First-principles data

According to PBE+U, monoclinic CoLa2O6Tl (space group P21/c, monoclinic) has a lattice constant a of 5.662 Å, a b lattice parameter of 6.003 Å, a lattice parameter c of 9.903 Å and a β angle of the conventional unit cell of 123.7 degrees.
At the DFT (PBE) level, Li2PdO2 (space group Immm) shows a heat of formation of -1.39 eV per atom.
At the DFT (PBE) level, orthorhombic HfNiSi2 (space group Pmma, orthorhombic) (at the lattice parameters of HfPtSi2) shows a DOS near E_F (about ±0.2 eV) of 0.450 states/eV per atom.
At the DFT (PBE) level, hexagonal As4Mo3Ta (space group P-6m2, hexagonal) shows a heat of formation of -0.30 eV per atom.
According to r²SCAN+rVV10, orthorhombic S3TeVW (space group Pmn21, orthorhombic) (remark: doubtful: it includes the strain energy of another functional's geometry) has a heat of formation of -0.78 eV per atom.
According to DFT (PBEsol), monoclinic Hf2O7Y2 (space group C2/m, monoclinic) has a bulk modulus of 110 GPa.
According to AM05, monoclinic ordered W0.75Mo0.25 (space group P2/m, monoclinic) ((100) in-plane biaxial strain of -0.8%) has a DOS near E_F (about ±0.2 eV) of 0.485 states/eV per atom and a Fermi velocity averaged over the Fermi surface of 7.397 10⁵ m/s.
According to optB88-vdW, orthorhombic In2N4ScY (space group Pmm2, orthorhombic) has a mean atomic volume of 13.2 Å^3/atom.
At the DFT (PBE) level, cubic As2Ni shows a bulk modulus of 115 GPa.
At the DFT (PBEsol) level, δ-NTa shows a DOS near E_F (about ±0.4 eV) of 0.398 states/eV per atom.
At the r2SCAN meta-GGA level, L10 FeNi ((001) in-plane biaxial strain of +0.5%) shows a net magnetization of 1.77 μ_B/atom. Experiment gives unstrained FeNi (alloy, Fm-3m) a saturation moment per atom of 1.64 μB (magnetic induction).
At the SevenNet-0 (machine-learned potential) level, HfTa2C3 (space group P-3m1) (-0.5% uniaxial strain along [1-100]) shows an E_strain of 0.267 meV atom⁻¹ and a uniaxial stress (+ tensile, − compressive) of -1.456 GPa.
At the DFT (PBEsol) level, K2PdBr4 (space group P4/mmm) (remark: doubtful) shows an average high-frequency dielectric constant of 3.191 and a directionally averaged long-wavelength refractive index of 1.786.
At the GFN1-xTB (tight binding) level, monoclinic ordered PtS0.5Se1.5 (space group P21/m, monoclinic) (uniaxially strained by -1% along [001]) (remark: doubtful: it relaxed to a cell whose proportions differ from the given one's by over 8%) shows a mean atomic volume of 19.1 Å^3/atom.
At the PBE+D3(BJ) level, tetragonal Ga4N2PSb (space group I-42m, tetragonal) shows a DOS near E_F (about ±0.2 eV) of 0.206 states/eV per atom, a G_Hill of 34.94 GPa, a polycrystalline Young's modulus (Hill) of 93.30 GPa, an elastic constant C11 of 140.2 GPa, an elastic constant C12 of 68.56 GPa and an elastic constant C13 of 74.65 GPa.
According to DFT (PBE), monoclinic GeHfO7Sc2 (space group Cm, monoclinic) ((001) in-plane biaxial strain of -1%) has a theoretical minimum direct energy gap of 4.445 eV.
At the HSE06 hybrid DFT level, InAlMgO4 (space group R3m) shows a theoretical minimum direct energy gap of 4.502 eV.
At the r2SCAN meta-GGA level, rock-salt KBr (space group Fm-3m) shows a harmonic mean of the directional hole effective masses of 1.404 m0 and a melting point of 907.0 K. Measurements on it find a melting point of 730 °C (cubic, single crystal).
According to optB88-vdW, tetragonal NbO4Y (space group P-4m2, tetragonal) has a harmonic mean of the directional hole effective masses of 1.403 m0.
According to DFT (PBEsol), monoclinic Hf2N5NbW2 (space group Cm, monoclinic) (at the lattice parameters of Hf2Ti2NbN5) has a DOS near E_F (about ±0.2 eV) of 0.297 states/eV per atom.
According to DFT (PBEsol), trigonal ordered Si0.5Ge0.5 (space group P-3m1, trigonal) (-4.5% strain along [0001], no Poisson relaxation) (remark: doubtful: the gap is so narrow that the bands may be crossed or inverted) has a theoretical minimum direct energy gap of 0.184 eV.
At the r2SCAN meta-GGA level, orthorhombic Cd3SeTe2 (space group C222, orthorhombic) ((100) in-plane biaxial strain of -4.5%) (remark: doubtful) shows an E_strain of 28.91 meV atom⁻¹.
According to HSE06@PBE, a 2D sheet of GeSeSnTe (uniaxial strain ε_yy = +0.8%, y in-plane and ⊥ shortest lattice vector) (remark: doubtful: the step to a band edge, which was taken from another method's bands, may not hold here) has a theoretical E_g of 0.84 eV.
According to rev-vdW-DF2, tetragonal CoIrO6Sb2 (space group P4mm, tetragonal) has a heat of formation of -0.89 eV per atom.